Computed values

| crystal | space group | functional | remark | result | experiment |
|---|---|---|---|---|---|
| CsNbS3 | P6_3mc, #186 | r2SCAN+rVV10 | - | calculated Kane energy E_P of the lowest direct interband transition 0.00 eV | - |
| Ba2HfSe2Te2 | Pnma, #62 | r2SCAN+rVV10 | - | atomic volume 35.7 Å³ per atom | - |
| C4CaCdN4Se4 | C2, #5 | r2SCAN meta-GGA | - | net spin moment 0.00 μB per atom | - |
| Sc2BC2 | I4/mmm | r2SCAN+rVV10 | - | signed spin polarisation of the current (majority +, minority −) 0.0 %; root-mean-square band velocity at E_F 4.55 10⁵ m/s; smallest principal value of the plasma frequency tensor 2.96 eV; ρλ figure of merit 15.5 10⁻¹⁶ Ω m²; ρλ figure of merit along the optimum axis 10.4 10⁻¹⁶ Ω m²; ρ_0λ along the worst transport axis 20.6 10⁻¹⁶ Ω m² | - |
| beta-V2O5 | P21/m | Boltzmann equation in r2SCAN+rVV10 | - | r2SCAN BTE lattice thermal conductivity at 300 K, averaged over x, y and z 6.86 W/m·K | V2O5 (Pmmn): thermal conductivity 4.4 W/(m K) (298 K) |
| CaP2Pd2 | I4/mmm, #139 | anisotropic Eliashberg theory in PBEsol | - | anisotropic Eliashberg T_c 0.6 K | superconducting temperature 1 K (ThCr2Si2 type) |
| SrCa3Pd | Pm-3m | GGA-PBEsol | - | atomic volume 36.5 Å³ per atom | - |
| Sr2Pr5Pt7 | Cmcm | r2SCAN+rVV10 | - | mass per unit volume 10.81 g/cm3; formation energy with respect to competing phases 13 meV per atom; density of states at the Fermi level 0.52 per eV per atom | - |
| Ca2O4Ti | P4_2/ncm, #138 | r2SCAN meta-GGA | - | electronic contribution to the dielectric constant from r2SCAN 4.56 | - |
| beta-B2BaO4 | - | r2SCAN meta-GGA | - | net spin moment 0.00 μB per atom | - |
| BaPdP | P213 | r2SCAN meta-GGA | - | atomic volume 24.0 Å³ per atom | - |
| Ge23Si4 | Imma, #74 | r2SCAN+rVV10 | - | atomic volume 22.2 Å³ per atom | - |
| ordered Sn0.5Ge0.5F2 | P2_1, #4 | HSE06 hybrid DFT | - | calculated minimum direct band gap 5.17 eV | - |
| Na2Ca2N | R-3m | optB86b-vdW | - | atomic volume 27.8 Å³ per atom | - |
| ordered K0.5Na2.5H2F | P-3m1, #164 | r2SCAN+rVV10 | - | net spin moment 0.00 μB per atom | - |
| B2KNbO6 | Cc, #9 | r2SCAN+rVV10 | - | heat of formation -2.72 eV per atom | - |
| Rh3H8 | Pm-3m | r2SCAN meta-GGA | - | Allen–Dynes logarithmic average frequency 41.8 meV; defect-free London length λ_L with the r2SCAN functional 69 nm; ξ_0 (clean limit, r2SCAN) 17 nm; r2SCAN superconducting gap anisotropy on the Fermi surface 43 %; r2SCAN-calculated λ × mean-squared phonon energy 5261 meV² | - |
| CsHf(OH)5 | Cm | HSE06 hybrid DFT | - | calculated energy band gap 6.44 eV | - |
| LiNSr | P4_2/mmc, #131 | r2SCAN+rVV10 | - | lowest zone-center optical phonon frequency 119 cm-1; top of the phonon spectrum at Γ with the LO–TO correction applied 653 cm-1; mean wavenumber of the polar vibrational modes 286 cm-1 | - |
| YZrNbH3 | P4/nmm | r2SCAN meta-GGA | - | mass per unit volume 5.86 g/cm3; formation energy with respect to competing phases 52 meV per atom; cohesive energy per atom 4.38 eV per atom; density of states at the Fermi level 0.45 per eV per atom | - |
| Bi2PbPo2 | P-3m1, #164 | r2SCAN+rVV10 | only rough, in a semimetal | principal plasma energy ratio ħω_p,mid/ħω_p,max 1 | - |
| Ni2NbBO6 | Pnma | r2SCAN meta-GGA | - | atomic volume 9.7 Å³ per atom | volume 9.73 Å³/atom (diffraction) |
| Ba2Hg | I4/mmm | r2SCAN+rVV10 | - | calculated energy band gap 0.00 eV | - |
| CuF2 | Pbca, #61 | r2SCAN meta-GGA | - | mass per unit volume 5.12 g/cm3; formation energy with respect to competing phases 13 meV per atom; cohesive energy per atom 3.70 eV per atom | CuF2 (P21/c): density 4.85 g/cm³, cohesive energy 3.55 eV per atom (heats of formation) |